{"formula": "zircon-type ScPO₄", "sg": "No. 141", "case": "(1 1 0) slab, 9.3 Å film", "xc": "GGA-PBEsol", "surface energy per unit area [J/m2]": 0.89}
{"formula": "In2AsSb", "sg": "Pmn21", "case": "(100) surface, 6.8 Å film", "xc": "HSEsol", "calculated minimum vertical band gap [eV]": 0.881, "experiment": "InAs0.50Sb0.50 (alloy, zinc blende, F-43m): band gap = 0.11 eV (film, 5 K, magneto-infrared transmission)"}
{"formula": "Hf3TiO8", "sg": "Fmm2", "case": "neutral O vacancy (4-fold site), 24-atom cell", "xc": "GGA-PBE", "max. displacement of host atoms [Å]": 0.196}
{"formula": "Zn3CdTe4", "sg": "Pm-3m", "xc": "r²SCAN", "D_calc [g/cm^3]": 6.853, "mean nearest-neighbour (NN) spacing [Å]": 2.916, "a [Å]": 5.833, "average nearest-neighbor distance around Cd (CN = 6) [Å]": 2.916, "average nearest-neighbor distance around Zn (CN = 6) [Å]": 2.916}
{"formula": "o-SiP", "case": "2D form, 2 layers", "xc": "r2SCAN+D3(BJ)", "mean nearest-neighbour (NN) spacing [Å]": 2.257, "vertical distance between the top and bottom atoms [Å]": 11.53, "avg. interlayer spacing [Å]": 6.869}
{"formula": "IrCoAl₂", "case": "(110)-cut slab, about 8 Å thick, with Ti for the outermost Al", "xc": "GGA-PBEsol", "electronic DOS in a window of about ±0.2 eV centered on the Fermi energy [states/eV per atom]": 0.781}
{"formula": "GeSiC", "sg": "P3m1", "case": "(11-20) surface, 8.2 Å film", "xc": "GGA-PBEsol", "electronic DOS in a window of about ±0.2 eV centered on the Fermi energy [states/eV per atom]": 0.262}
{"formula": "PdNiSi₄", "sg": "No. 166", "case": "neutral vacancy on the Pd sublattice (V_Pd), 24-atom cell", "xc": "GGA-PBEsol", "average outward displacement of the defect's nearest neighbors [Å]": -0.142, "max. displacement of host atoms [Å]": 0.267}